DFT results

Crystal  Space group  System  Method  Result  experiment
PbMnO3  P63/mmc  -  DFT-PBE  largest atomic magnetic moment 2.26 μ_B; magnetic polarization J 0.00 T; E(lowest non-FM order) − E(FM) -131 meV per magnetic atom  -
orthorhombic ThSn2  #63  -  DFT-r2SCAN  volume per atom 28.6 Å³ per atom  volume = 27.79 Å³/atom (diffraction)
orthorhombic CsAc2CuS4  #63  -  DFT-HSE06  calculated band-gap energy 2.19 eV  -
rhombohedral FeSc(BO3)2  #148  -  DFT-PBE  theoretical density 3.71 g cm⁻³; energy above the lowest-energy combination of other phases 41 meV/atom; cohesion energy 6.40 eV/atom  -
cubic perovskite BaRuO3  -  NSP calculation  DFT-r2SCAN  shear modulus μ 35.2 GPa; elastic modulus 99.4 GPa  -
tetragonal ThFe2Zn2  #139  -  DFT-r2SCAN  theoretical density 9.02 g cm⁻³; cohesion energy 3.62 eV/atom; D(E_F) 0.588 per eV per atom  -
tetragonal K2AuBS4  #140  NSP calculation  DFT-r2SCAN  volume per atom 22.3 Å³ per atom  -
orthorhombic RbCaI3  #62  -  DFT-PBE  net magnetization 0.00 μB per atom  -